First-principles data

## hexagonal Ti3Ni3GeSi2 in P-6
DFT-PBE results
volume: 13 Å³/atom

## trigonal magnesium zinc oxide (Mg2ZnO3) in P-3m1
DFT-PBE results
volume: 10 Å³/atom

## α-Ta5Si3 in I4/mcm, +0.8% biaxial strain in the (001) plane
PET-OMat-S (machine-learned potential) results
volume: 16 Å³/atom
measured: unstrained Ta5Si3 (I4/mcm): volume = 15.44 Å³/atom (diffraction)

## YSc2InN4 in P2/m, +0.5% uniaxial strain along [001]
DFT-PBE results
volume: 13 Å³/atom